* cubic rubidium cobalt trifluoride (Pm-3m): LAK (remark: in its own antiferromagnetic order) magnetic moment 0.00 μB per atom
* Tl3TaS4 (I-43m): r2SCANh mean atomic volume 29.1 Å³/atom [experiment: volume = 28.20 Å³/atom (diffraction)]